Simulation summary

* MgCdZnS3 (R3m): HISS calculated smallest direct gap 3.362 eV
* Sn5SeTe4 (R-3m), in the unit cell of Pb5SeTe4: HSE06 calculated band gap 0.4 eV
* BeZn3Se4 (Pm): SevenNet-l3i5 (machine-learned potential) volume 22 Å³/atom
* Ni2Ag3 (R-3m): EAM (force field) bulk modulus 120 GPa
* Ac2Lu2Te5S (Cm): r2SCAN calculated band gap 0.4 eV
* In3Ga3SSe5 (Cm), +0.5% (001) biaxial strain: rVV10 volume 28 Å³/atom
* Ba2Zn4Bi3P (C222), -1.5% biaxial strain in the (001) plane: PET-MAD-S 1.6 (machine-learned potential) (remark: doubtful: it relaxed to a cell whose proportions differ from the given one's by over 8%) lowest optical phonon at the zone centre (negative if imaginary) 33.65 cm⁻¹
* SnGe2SiO8 (C2/m): LDA lowest optical phonon at the zone centre (negative if imaginary) 155.4 cm⁻¹
* TiPtRhZn (I-4m2), on the lattice of TiPtNiZn: HISS+SOC density of states within about 0.2 eV of the Fermi level 0.316 states/eV per atom, mean Fermi velocity 7.259 10⁵ m/s
* ZrGeO4 (zirconium germanate) (I-4m2): HSE06 calculated band gap 4.8 eV
* AgCuIn2S4 (I-42m): HSE06 calculated smallest direct gap 1.087 eV, hole mass (harmonic mean over directions) 0.361 m_e
* Fe5CoTe6 (R-3): PBEsol (remark: doubtful) volume 17 Å³/atom
* Ca2PtGaO6 (R-3), at 4 GPa: r2SCAN lattice constant a 5.457 Å, lattice constant c 12.84 Å, density 6.634 g/cm³, mean distance to the nearest neighbour 2.014 Å, shortest distance from Ga to its first shell of neighbours 1.947 Å, longest distance from Ga to its first shell of neighbours 1.947 Å
* LaRhAsO (P4/nmm): PBEsol (remark: without LO-TO splitting) highest zone-center phonon frequency 418 cm-1
* V5Zn (Cmmm): HSE06 calculated band gap 0.0 eV
* MgZnO2 (P-4m2), -1.5% biaxial strain in the (001) plane: rigid-ion Morse (force field) energy relative to the unstrained cell 1.275 meV/atom, mean in-plane stress, positive in tension -1.193 GPa
* wurtzite magnesium telluride (P6_3mc), -1.5% (0001) biaxial strain: HSE06 volume 33 Å³/atom; vs experimental value: unstrained MgTe (P63mc): volume = 33.00 Å³/atom (diffraction)
* ZrNbSiC (P-6m2): PET-MAD-S 1.6 (machine-learned potential) bulk modulus 177 GPa
* Rb2In4IClBr4 (Cmmm): r2SCAN+SOC hole mass (harmonic mean over directions) 0.524 m_e
* CsRbK2OI2 (I4mm): N12 calculated band gap 1.5 eV
* In4PAs2Sb (R3m): GFN1-xTB (tight binding) volume 29 Å³/atom
* CsClF6 (R-3m), uniaxial strain ε = +1% along [11-20]: PET-MAD-S 1.6+D3(BJ) (machine-learned potential) volume 17 Å³/atom
* InAl3AsSb3 (R3m): mBEEF mean electron effective mass 0.16 m_e
* 3R-NbS2 (R3m), +0.5% biaxial strain in the (0001) plane: r2SCAN+D3(BJ) lowest optical phonon at the zone centre (negative if imaginary) 217.1 cm⁻¹
* Ag4Se3 (I4_1/amd): r2SCAN density of states within about 0.4 eV of the Fermi level 0.363 states/eV per atom
* AgAuSn4 (P4/mmm): HSE06 density of states within about 0.2 eV of the Fermi level 0.420 states/eV per atom
* GeSe2 (germanium diselenide) (I-42d), +1.5% (110) biaxial strain: HSE06 calculated smallest direct gap 2.771 eV; vs experimental value: unstrained GeSe2 (P21/c): band gap = 2.5 eV (crystalline)
* rhombohedral graphite (carbon), -0.8% (0001) biaxial strain: rev-vdW-DF2 calculated band gap 0.0 eV; vs experimental value: unstrained C (diamond, Fd-3m): band gap = 5.5 eV
* Ba2Zn2SiGe (P-6m2): r2SCAN lowest optical phonon at the zone centre (negative if imaginary) 66.23 cm⁻¹
* Cs2K2Mg4SbAs3 (I4mm): ωB97X calculated band gap 5.2 eV
* HfRhPdCu (Pmmm): r2SCAN density of states within about 0.2 eV of the Fermi level 0.205 states/eV per atom, mean Fermi velocity 3.684 10⁵ m/s
* beta-cristobalite silica (I-42d), under +2.4% shear between [110] and [001]: r2SCANh calculated band gap 7.4 eV; vs experimental value: unstrained SiO2 (amorphous, fused silica): band gap = 9.0 eV (298 K)